monoclinic CaWS4 (P2/c) was studied in hybrid DFT (HSE06), where its theoretical band gap Eg equals 1.08 eV. orthorhombic FeCoMn (Pnma) (+2% [010] uniaxial strain) was studied in MEAM (force field), where its mean atomic volume equals 11.7 Å^3/atom. tetragonal Hf5Mn4Ru (P4/mmm) was studied in MACE-MPA-0 (machine-learned potential), where its C44 equals 72.03 GPa, its Voigt-Reuss-Hill Poisson ratio ν_VRH equals 0.255, its longitudinal wave speed cL in a polycrystal equals 4.471 km s⁻¹, its speed of sound (shear waves, polycrystal) equals 2.563 km s⁻¹ and its elastic-constant Debye temperature TD equals 335.2 K. Within r2SCAN-L, trigonal HfTa2SiC4 (P3m1) is found to have an E_f of -0.15 eV atom⁻¹. tetragonal FePd2Al3 (P4/mmm) was studied in DFT (r2SCAN), where its E_f equals -0.66 eV atom⁻¹. tetragonal Mo2RuCo (P4/mmm) was studied in DFT (r2SCAN), where its C13 equals 218.5 GPa, its C33 equals 431.5 GPa, its C44 equals 161.4 GPa, its Voigt-Reuss-Hill Poisson ratio ν_VRH equals 0.314, its longitudinal wave speed cL in a polycrystal equals 6.473 km s⁻¹ and its speed of sound (shear waves, polycrystal) equals 3.370 km s⁻¹. hexagonal ZrPtSi (P63mc) was studied in DFT-PBEsol, where its mean atomic volume equals 16.8 Å^3/atom. Experiment gives ZrPtSi (Pnma) a volume of 16.17 Å³/atom (295 K, diffraction). HgBe4SSe4 (R3m) was studied in DFT-PBEsol, where its orientationally averaged effective hole mass (harmonic average) equals 0.416 m_0. Within rev-vdW-DF2, hexagonal Nb3MoN4 (P-6m2) (+1% (0001) biaxial strain) is found to have a theoretical band gap Eg of 0.00 eV. YRh2P2 (P4/nmm) (-2% uniaxial strain along [001]) was studied in DFT (LDA), where its mean density of states in a window of roughly ±0.2 eV centred on EF equals 0.549 states/eV per atom. tetragonal MgRuO4 (I41/amd) was studied in DFT (r2SCAN), where its net magnetic moment μ equals 0.00 μB per atom. cubic MgHf3N (Pm-3m) was studied in DFT (r2SCAN), where its mean atomic volume equals 17.5 Å^3/atom. monoclinic Al3P2As (C2/c) was studied in DFT (r2SCAN), where its mean density of states in a window of roughly ±0.4 eV centred on EF equals 0.295 states/eV per atom and its energy difference ΔE with respect to the Immm ordered configuration equals 0.693 meV atom⁻¹. orthorhombic MoAgPt (Cmmm) was studied in EAM (force field) (remark: doubtful: it relaxed to a cell whose proportions differ from the given one's by over 8%; without LO-TO splitting), where its top zone-centre optical mode equals 196 cm⁻¹. tetragonal HfZrInAl (P4mm) was studied in MVS, where its mean density of states in a window of roughly ±0.2 eV centred on EF equals 0.635 states/eV per atom and its average Fermi velocity equals 4.281 10⁵ m/s. Within DFT (r2SCAN), In6Se5 (C2/m) (remark: without LO-TO splitting) is found to have a top zone-centre optical mode of 141 cm⁻¹. VCrPt6 (P-6m2) was studied in DFT-PBEsol (remark: doubtful: two programs disagree under PBEsol), where its net magnetic moment μ equals 0.40 μB per atom. Within DFT-PBEsol, BaSr3Pt4Te4 (C2/m) (+1% uniaxial strain along [010]) is found to have a strain energy Es of 0.669 meV atom⁻¹ and a stress along the uniaxial loading direction (positive for tension) of 0.874 GPa. orthorhombic Li3Ag2Cu (Amm2) (-3% (001) biaxial strain) was studied in optB86b-vdW, where its theoretical band gap Eg equals 0.00 eV. Within hybrid DFT (HSE06), GaVO4 (Cmmm) is found to have an E_f of -2.06 eV atom⁻¹. Bi2S2Se (R3m) was studied in r2SCAN+D3(BJ), where its E_f equals -0.47 eV atom⁻¹. tetragonal Ba3Zr2O7 (I4/mmm) was studied in SevenNet-l3i5 (machine-learned potential), where its mean atomic volume equals 16.7 Å^3/atom. monoclinic NbP2 (C2/m) (-3% (010) biaxial strain) was studied in DFT (r2SCAN), where its cell parameter a equals 8.605 Å, its b-axis length equals 3.364 Å, its length of lattice vector c equals 7.331 Å, its mass density equals 5.544 g/cm³, its mean nearest-neighbour distance equals 2.404 Å and its min. Nb–1NN distance equals 2.524 Å. In the lab, unstrained NbP2 (C2/m) shows a density of 5.392 g/cm³ (X-ray). Within GFN1-xTB (tight binding), orthorhombic Ga5NP4 (Imm2) is found to have a min. optical phonon freq. at Γ (imag. as negative) of 72.74 cm⁻¹.